{"formula": "kesterite CZGS", "sg": "I-4", "xc": "rev-vdW-DF2", "calculated smallest direct gap [eV]": 0.418, "measured": "band gap 2.07 eV (300 K, optical transmission)"}